Computed values

DFT-PBEsol predicts that ScMn2Ge4 [I4/mmm] has an average volume per atom of 15 A^3/atom.
EAM (force field) gives FeCoPt2Ni2 [P-6m2] an average volume per atom of 12 A^3/atom.
PET-OMAD-S+D3(BJ) (machine-learned potential) gives GaAl4AsSb4 [Imm2] (at 1 GPa) an average volume per atom of 26 A^3/atom.
SevenNet-0 (machine-learned potential) predicts that BaYFe₂O₅ (barium yttrium iron oxide) [P4/mmm, no. 123] has an average volume per atom of 13 A^3/atom. As measured, it has a volume of 12.95 Å³/atom (diffraction).
vdW-DF-cx predicts that BaSr4Y4 [I4/mmm] has an average volume per atom of 39 A^3/atom.
DFT (r2SCAN) gives La1 Mn1 N1 P1 [P4/nmm, no. 129] (antiferromagnetic order between adjacent (110) planes) an average volume per atom of 15 A^3/atom.
hybrid DFT (HSE06) predicts that the Ce-Ir-Al-Ga compound CeIrAl₄Ga₂ [P4/mmm, no. 123] has an average volume per atom of 18 A^3/atom.
DFT (LDA) gives Ge1 In1 P1 [R3m, no. 160] an average volume per atom of 22 A^3/atom.
MACE-MPA-0 (machine-learned potential) gives Pb₃Cd₂S₅ (lead cadmium sulfide) [R3̄m, no. 166] an average volume per atom of 24 A^3/atom.
DFT-PBEsol gives B2 Cu2 S3 Se1 [P1, no. 1] an average volume per atom of 14 A^3/atom.
hybrid DFT (HSE06) predicts that LiNbO3-type zinc metatitanate has an average volume per atom of 10 A^3/atom.
DFT-PBEsol gives Mg₃HgZn₄Se₈ (magnesium mercury zinc selenide) [P3m1, no. 156] ((0001) plane strained biaxially by -2%) an average volume per atom of 24 A^3/atom.
optB88-vdW gives Pb4Sn2Se5Te [P3m1] (at 2 GPa) an average volume per atom of 30 A^3/atom.
DFT (r2SCAN) predicts that SrCaMgPAs [Cmc21] (+2.4% biaxial strain in the (100) plane) has an average volume per atom of 27 A^3/atom.
PET-OMat-S (machine-learned potential) gives Ti3Mo4 [I4/mmm] (at 10 GPa) an average volume per atom of 15 A^3/atom.
DFT-PBEsol gives Hg₂Zn₅S₇ (mercury zinc sulfide) [I4̄m2, no. 119] an average volume per atom of 21 A^3/atom.
DFT-PBEsol predicts that NiWSe₄ (nickel tungsten selenide) [P2/c, no. 13] (ε_[100] = -1.5%, uniaxial) has an average volume per atom of 18 A^3/atom.
DFT (r2SCAN) predicts that HfPd8 [I4/mmm] (+1% uniaxial strain along [001]) has an average volume per atom of 15 A^3/atom.
DFT-PBEsol gives LaYFe2CGe2 [Cm] (+0.5% uniaxial strain along [100]) an average volume per atom of 17 A^3/atom.
r²SCAN+rVV10 predicts that Cl7 I1 Mo2 O2 [P1, no. 1] ((100) plane strained biaxially by +0.75%) has an average volume per atom of 24 A^3/atom.
DFT (r2SCAN) gives AuCuS (gold copper sulfide) [Cmcm, no. 63] an average volume per atom of 19 A^3/atom.
DFT (r2SCAN) gives BaLa2N2 [I4/mmm] an average volume per atom of 27 A^3/atom.
DFT (r2SCAN) gives Ir₃RuS₈ (iridium ruthenium sulfide) [R3̄, no. 148] an average volume per atom of 15 A^3/atom.
DFT-PBEsol predicts that the Nb-Sn compound Nb₇Sn [I4/mmm, no. 139] ((110) plane strained biaxially by -1.2%) has an average volume per atom of 18 A^3/atom.